DFT results

MoB (P21/m) by PET-OMat-S (machine-learned potential) => volume 10 Å³/atom; vs experiment: MoB (I41/amd): volume = 10.23 Å³/atom (diffraction)
YTlSSe (P63mc), Br substituting for S, 1 in 8 by LC-ωPBE => calculated gap between filled and empty levels 4.160 eV, net spin moment of the cell 1 μB, largest spin moment on one atom 0.139 μB
MnCoFe$_6$Pt$_2$Ni$_6$ (Cm, no. 8) by HSE => calculated band gap 0.0 eV
Ru2Ni6Si3Ge (Pm) by GGA-PBEsol => volume 12 Å³/atom
LiTiSi$_2$O$_6$ pyroxene by HSE => energy of formation -2.9 eV/atom
MgCd$_2$O$_3$ (Cmc2$_1$, no. 36), (100) facet, film 15.8 angstroms in thickness by sX-LDA => calculated band gap 2.1 eV
Sc$_3$Zn$_4$Al$_2$ (C2/m, no. 12), (001) facet, film 7.3 angstroms in thickness by r²SCAN => work function 3.9 eV
Pt$_9$Cu$_2$In (P4/mmm, no. 123), neutral missing platinum atom (site 3 of 4), 24-atom simulation cell, with respect to the elemental phases by AM05 (remark: doubtful: it includes the strain energy of another functional's geometry) => defect formation energy 2.2 eV
Ta$_4$Pd (Fmmm, no. 69) by r²SCAN-L => volume 18 Å³/atom
ordered Ga$_{0.375}$Al$_{0.625}$P (Amm2, no. 38), arsenic on the phosphorus site (site 5 of 6), sublattice concentration 1/16 by vdW-DF3-opt1 => calculated widest gap near the Fermi level 1.452 eV, calculated gap between filled and empty levels 1.452 eV
Ti$_6$TaCo$_5$ (Immm, no. 71) by r²SCAN => net moment 0.2 μB/atom
SrZrCu$_{10}$ (Pmmm, no. 47), zinc on the copper site (site 2 of 5), sublattice concentration 1/20 by r²SCAN+SOC => substitution energy -0.3 eV
cuprous hexafluoroantimonate (CuSbF$_6$) (R$\bar{3}$, no. 148), neutral antisite antimony on the copper sublattice, 32-site supercell by r²SCAN => density of states within about 0.4 eV of the Fermi level 0.091 states/eV per atom, net spin moment of the cell 3.568 μB, largest spin moment on one atom 0.736 μB
Pd$_9$Ni$_2$Te (P4/mmm, no. 123), neutral missing palladium atom (site 4 of 4), 24-atom simulation cell, with respect to the elemental phases by r²SCAN (remark: doubtful: the cells may be in different spin or electronic states, so their differences needn't come from the stated change) => defect formation energy 0.5 eV
Ag$_2$HgSiSe$_4$ (I$\bar{4}$2m, no. 121), (100) facet, film 14.6 angstroms in thickness by r²SCAN => electron affinity 5.3 eV
CsRbLa2O4 (P-6m2), (11-20) surface, 5.6 Å film by HSEsol => electron affinity 0.8 eV
SrH2S2 (P-3m1), sheet, 1 layer by HSEsol => calculated smallest direct gap 4.894 eV, hole mass (harmonic mean over directions) 0.823 m_e
WPtAu (P4/nmm, no. 129), (100) facet, film 4.2 angstroms in thickness by r²SCAN (remark: doubtful) => density of states within about 0.2 eV of the Fermi level 0.640 states/eV per atom
WPt2 (Immm), Mg substituting for W, 1 in 9 by HLE17 => density of states within about 0.4 eV of the Fermi level 0.591 states/eV per atom
VRh$_2$ (Pnma, no. 62), (010) facet, film 8.1 angstroms in thickness by r²SCAN => density of states within about 0.2 eV of the Fermi level 0.882 states/eV per atom
In$_2$Ga$_4$BP$_7$ (Cm, no. 8), neutral missing phosphorus atom (site 5 of 7), 28-site supercell by r²SCAN => mean outward shift of the defect site's first shell of neighbours 0.029 Å, largest shift of a host atom 0.653 Å
Ba$_2$TbNbO$_6$ (I4/m, no. 87), (100) facet, film 5.9 angstroms in thickness by r²SCAN => largest spin moment on one atom 5.802 μB
Cu2Sb-type MnAlGe (P4/nmm), Ni substituting for Al, 1 in 8 by LDA => density of states within about 0.4 eV of the Fermi level 0.557 states/eV per atom, spin polarisation near the Fermi level -13.71 %, net spin moment of the cell 15.09 μB, largest spin moment on one atom 1.959 μB
Sr2PtIn6 (P-3m1), (10-10) surface, 22.8 Å film by r²SCAN => surface energy 0.5 J/m2
Ta$_5$Pt (Cmmm, no. 65), (010) facet, film 6.7 angstroms in thickness by r²SCAN => calculated band gap 0.0 eV
Au4Zn (R-3m) by r²SCAN => lattice constant a 2.921 Å, lattice constant c 34.31 Å, density 16.77 g/cm³, mean distance to the nearest neighbour 2.777 Å, shortest distance between two atoms 2.680 Å
TaSn$_3$Se$_8$ (P$\bar{3}$m1, no. 164) by r²SCAN => density of states within about 0.4 eV of the Fermi level 0.203 states/eV per atom
iridium(VI) oxide (IrO$_3$) (R$\bar{3}$c, no. 167), (11$\bar{2}$0) facet, film 7.2 angstroms in thickness by r²SCAN+D3(BJ)-ATM => density of states within about 0.2 eV of the Fermi level 0.490 states/eV per atom
MgPt2Zn2Ga2 (R-3m), neutral H interstitial, 28-atom cell by r²SCAN => density of states within about 0.4 eV of the Fermi level 0.259 states/eV per atom
Y$_6$BiP$_2$Te$_3$ (P$\bar{1}$, no. 2), neutral hydrogen interstitial defect, 36-site supercell by GGA-PBEsol => density of states within about 0.4 eV of the Fermi level 0.307 states/eV per atom
H3OBr, neutral O vacancy in a sheet, 35-atom cell by r²SCAN (remark: doubtful) => electron affinity 1.9 eV
Co$_5$Si (P4/mmm, no. 123), (110) facet, film 5.4 angstroms in thickness by r²SCAN => net moment 1.3 μB/atom